Computed values

PBEsol run on Na5Rb in No. 164 finished: bulk modulus = 5 GPa
PBEsol run on Al5CuMoW in No. 123 finished: bulk modulus = 160 GPa
PET-OMAD-S (machine-learned potential) run on Pd2SrP2 in No. 69 finished: bulk modulus = 113 GPa
PBEsol run on YSc2GaN4 in Cmmm finished: bulk modulus = 195 GPa
PBEsol run on TaMo2 in I4/mmm finished: bulk modulus = 260 GPa
PBEsol run on cubic BiK3 finished: bulk modulus = 13 GPa
PBEsol run on Ag2CuRh in No. 123 finished: bulk modulus = 161 GPa
PBEsol run on β-SiC, ε_[001] = +2%, uniaxial finished: bulk modulus = 213 GPa [experiment: unstrained SiC (β (3C), F-43m): bulk modulus 225 GPa (298 K, from elastic constants)]
PBEsol run on B2NP in No. 156 finished: bulk modulus = 224 GPa
PBEsol run on C15 TaV2 in Fd-3m finished: bulk modulus = 213 GPa [experiment: bulk modulus 200 GPa (C15, at low temperatures)]
PBEsol run on TiSiC2 in No. 156, ε_[1-100] = +2%, uniaxial finished: bulk modulus = 169 GPa
PBEsol run on NiRuHfSi2 in No. 119 finished: bulk modulus = 203 GPa
PBEsol run on hexagonal diamond Si in P63/mmc, +3% biaxial strain in the (10-10) plane finished: bulk modulus = 75 GPa [experiment: unstrained Si (Fd-3m): bulk modulus 100 GPa (single crystal, 298 K, from single-crystal elastic constants)]
PBEsol run on ordered Cd0.5Zn0.5Se in No. 156 finished: bulk modulus = 56 GPa
PBEsol run on tetragonal TiH2, pressure: 9 GPa finished: bulk modulus = 185 GPa [experiment: TiH2 (I4/mmm): bulk modulus 142 GPa (powder, synchrotron X-ray diffraction to 90 GPa)]
PBE run on KNa3I4 in Pm-3m finished: bulk modulus = 14 GPa